TiWMo2Si8 (space group P4/mmm), neutral Ti vacancy, 48-atom cell by optB88-vdW => DOS within ~0.4 eV of EF 0.243 states/eV per atom
CaMg3Ge8O20 (space group Pm) by DFT (PBEsol) => volume per atom 10.3 A^3/atom
Pd2Cu2In (space group C2/m) by WC => DOS within ~0.4 eV of EF 0.365 states/eV per atom
corundum-type vanadium(III) oxide (11-20) surface, 9.5 Å slab by HSE06 hybrid DFT (remark: doubtful) => computed band gap 0.70 eV; vs experimental value: bulk V2O3 (C2/c): band gap = 0.6 eV (at an unstated temperature)
Sr2ZnPAs (110) surface (space group Cmc2_1), 8.2 Å slab by DFT (PBEsol) => E_surf 0.93 J/m²
LiNd2O3H (010) surface (space group Immm), 3.6 Å slab by DFT (PBEsol) => magnetic moment per atom 0.86 μ_B/atom
Zr6AlGaP (space group P-6) by HSE06 hybrid DFT => bulk modulus 125 GPa
MgLu2TiO6 (space group P21/c), Bi substituting for Ti, 1 in 4 by r2SCAN meta-GGA => lattice parameter a 5.251 Å, lattice parameter b 5.581 Å, lattice parameter c 9.304 Å, average bond length at the dopant site (6 nearest neighbors) 2.187 Å, relative change in volume per atom 3.968 %
Ca2MgNi2 (space group P4/mbm), neutral Ni vacancy defect (Vac_{Ni}), relative to the pure elements, supercell of 30 atoms by r2SCAN meta-GGA => energy of formation 0.12 eV
CaYAgAl (space group F-43m), neutral Al-on-Ag antisite defect (Al_{Ag}), relative to the pure elements, supercell of 32 atoms by r2SCAN meta-GGA => energy of formation -0.16 eV
Ti3Se (space group P1), S substituting for Se, 1 in 8 by DFT (PBEsol) (remark: doubtful: it relaxed to a cell whose proportions differ from the given one's by over 8%) => substitutional energy -0.82 eV
Y2Hf3Zn2 (space group R3m), Ga substituting for Zn (next to 4 Hf, 4 Y and 3 Zn), 1 in 8 by HISS => DOS within ~0.4 eV of EF 0.526 states/eV per atom
AuN2Te (space group P-1) by HSE06+D3(BJ) (remark: doubtful) => directionally averaged hole effective mass (harmonic mean) 1.842 m_e
TaFeAs (space group Pnma), neutral Fe vacancy, 24-atom cell, from the pure elements by MACE-MPA-0 (machine-learned potential) => energy of formation 0.46 eV
Ta5WMo6 (001) surface (space group Immm), 13.5 Å slab by DFT (PBEsol) => computed band gap 0.00 eV
Pt3Pd4Au (space group C2/m), neutral Pd-on-Au antisite defect (Pd_{Au}), relative to the pure elements, supercell of 32 atoms by r2SCAN meta-GGA => energy of formation 0.05 eV